Simulation summary

r2SCAN gives potassium triborate (space group Cm) a high-frequency dielectric constant ε∞ of 2.11.

HSE06 predicts that ScCoPr2O6 (space group P21/c) (remark: 4f levels left out) has a calculated energy band gap of 4.36 eV.

r2SCAN+rVV10 gives Ac4Bi3Po (space group R-3m) a net spin moment of 0.00 μB/atom.

r2SCAN+rVV10 gives In3PS2 (space group P3m1) a maximum eigenvalue of the hole effective-mass tensor of 1.67 mₑ, an energy separation to the next band at the valence band maximum of 0.14 eV, a minimum CB to CB+1 separation ΔE_min around the CBM of 1.29 eV, a closest approach in energy of the top valence band to the next lower band around the VBM of 0.04 eV and an averaged effective mass of the heavier carrier type (electron or hole) of 0.33 mₑ.

r2SCAN predicts that strontium nitride hydride (space group R-3m) has a calculated Eg (direct) of 2.11 eV.

r2SCAN+rVV10 predicts that ZnHgLi2 (space group Fm-3m) has a mean atomic volume of 15.6 Å3/atom.

HSE06 predicts that indium(I) bromide (space group Cmcm) has a calculated energy band gap of 1.40 eV. In the lab, it shows a band gap of 2.13 eV (an indirect exciton gap, at 2 K, by wavelength-modulated absorption, on a single crystal).

LDA gives lutetium monosilicide (space group Cmcm) a calculated energy band gap of 0.00 eV. In the lab, it shows a band gap of 0 eV (metallic, no gap).

r2SCAN with independent particles and HSE06's gap, at 589 nm predicts that ZrTh3O8 (space group I-42m) has a real part of the complex refractive index at 589 nm of 2.09.

r2SCAN gives potassium graphite (space group Fmmm) a volumetric mass density of 2.00 g/cm^3, an energy above the lowest-energy combination of other phases of -15 meV/atom, a cohesion energy of 6.91 eV/atom and a N(EF) of 0.21 per eV per atom.

r2SCAN predicts that L21 AlCuAu2 has a solar absorptance of a flat surface of 22 %, a −ε1/ε2 at 633 nm of 1.64, a 633 nm reflectivity of 74 %, a visible light transmittance of a film 10 nm thick of 39 %, a polarization-dependent reflectance difference (633 nm) of 0 points and a principal plasma energy ratio ħω_p,mid/ħω_p,max of 1.

LDA predicts that ZnCdNa2F6 (space group R3) has a volumetric mass density of 4.52 g/cm^3.